PBEsol+U predicts that monoclinic Cu3AlNi2O6 (space group C2/m, no. 12) has a net moment of 0.17 μB per atom.
r2SCAN+rVV10 gives Heusler NbCo2Al (space group Fm-3m) (+1.5% shear strain between [001] and [110]) a net moment of 0.50 μB per atom. Experiment gives unstrained NbCo2Al (Fm-3m) a saturation moment per atom of 0.3375 μB.
GGA-PBEsol gives orthorhombic NiFe (space group Cmmm, no. 65) a net moment of 1.60 μB per atom. Experimentally, Fe0.5Ni0.5 (alloy, Fm-3m) has a saturation moment per atom of 1.69 μB (experimental value quoted from Swartzendruber et al.).
rVV10+U predicts that cubic CaFeO3 (space group Pm-3m, no. 221) (on the lattice of BaFeO3) has a net moment of 0.86 μB per atom.
DFT-LDA predicts that Heusler VRu2Si (at 10 GPa) (remark: not the ground state) has a net moment of 0.14 μB per atom.
GGA-PBEsol predicts that hexagonal CrCo5 (space group P-62m, no. 189) (remark: doubtful) has a net moment of 0.60 μB per atom.
TM predicts that cubic MnNi7 (space group Fm-3m, no. 225) (-2.25% biaxial strain in the (001) plane) has a net moment of 0.98 μB per atom.
BEEF-vdW predicts that hexagonal NiGe (space group P6_3/mmc, no. 194) (on the lattice of NiSn) has a net moment of 0.00 μB per atom.
BLYP gives trigonal YMn2O6 (space group P-31m, no. 162) a net moment of 0.56 μB per atom.
HSE06 hybrid DFT predicts that B2 NiMn (+4.5% uniaxial strain along [111], other dimensions held) has a net moment of 2.50 μB per atom.
PBEsol+SOC predicts that tetragonal Fe2AgAl3 (space group P4/mmm, no. 123) has a net moment of 0.13 μB per atom.
HSE06 hybrid DFT gives tetragonal Fe2Pd3Zn (space group P4/mmm, no. 123) a net moment of 1.22 μB per atom.
r2SCAN meta-GGA gives trigonal Mg2MnHgTe4 (space group P3m1, no. 156) (remark: not the ground state) a net moment of 0.62 μB per atom.
PBEsol+SOC gives orthorhombic CrPd2Ni3P3 (space group Amm2, no. 38) a net moment of 0.18 μB per atom.
GGA-PBEsol predicts that orthorhombic TaVPt6 (space group Cmmm, no. 65) (+0.8% biaxial strain in the (001) plane) has a net moment of 0.08 μB per atom.
GGA-PBEsol gives tetragonal Cu2NiI4 (space group I-42m, no. 121) a net moment of 0.00 μB per atom.